wurtzite AlAs (P63mc)
functional: GW (G0W0@PBEsol)
theoretical band gap: 2.32 eV
measured: AlAs (F-43m): band gap 2.16 eV

MoSSe (P-6m2, no. 187), uniaxially strained by -1.5% along [11-20]
functional: optB88-vdW
theoretical band gap: 0.77 eV
measured: MoSSe (Janus 1H monolayer, P3m1): optical gap 1.75 eV (monolayer, 77 K, photoluminescence)

HfZrTi2S8 (Pmm2)
functional: PBE
theoretical band gap: 0.49 eV

KScHf₂O₆ (Amm2, no. 38)
functional: HSE06
theoretical band gap: 5.32 eV

Ni6BSi2 (P-62m), -0.8% uniaxial strain along [0001]
functional: PBE
theoretical band gap: 0.00 eV

MgCo₇O₈ (P3m1, no. 156), uniaxially strained by +1.5% along [0001]
functional: PBE
remark: not the ground state
theoretical band gap: 0.00 eV

willemite-II Si3N4 (I-43d)
functional: MS2
theoretical band gap: 4.51 eV
measured: Si3N4 (amorphous): band gap 5.0 eV (approximate value)

Ti₄H₅ (P-42m, no. 111), +3% (001) biaxial strain, out-of-plane dimension fixed
functional: PBEsol
theoretical band gap: 0.00 eV